CeMnSi2 (Cmcm): theory against experiment

### Net moment
| source | value | notes |
|---|---|---|
| DFT (r2SCAN) | 0 μB/atom | calculated |
| measured | 0.5 μB | saturation moment per atom, powder, 4.2 K, magnetisation extrapolated to infinite field |

### Volume
| source | value | notes |
|---|---|---|
| DFT (r2SCAN) | 18.66 Å³/atom | calculated |
| measured | 18.06 Å³/atom | diffraction |